First-principles data

Task: estimate the r²SCAN result for orthorhombic MnCoSi [Pnma].
Answer: V/N 12.0 Å3/atom
Experiment gives it a volume of 12.27 Å³/atom (diffraction).

Q: What does HSE give for Pd₂CoCs₂S₄ [Fmmm]?
A: The V/N is 26.9 Å3/atom.

Task: estimate the r²SCAN result for Dy4MgCo [F-43m].
Answer: V/N 25.5 Å3/atom

Task: estimate the r²SCAN result for Mg2RuO4 [P4122].
Answer: V/N 10.8 Å3/atom

Q: What does HSE give for GaFeBi₂O₆ [P1]?
A: The V/N is 13.5 Å3/atom.

Task: estimate the r²SCAN result for blossite (V₂Cu₂O₇).
Answer: V/N 12.8 Å3/atom
In the lab, it shows a volume of 12.71 Å³/atom (diffraction).

Q: What does HSE give for SnMgO₃ [R3c]?
A: The V/N is 11.1 Å3/atom.

Task: estimate the r2SCAN+rVV10 result for BiIn₂Sb [I4̄2d].
Answer: V/N 36.2 Å3/atom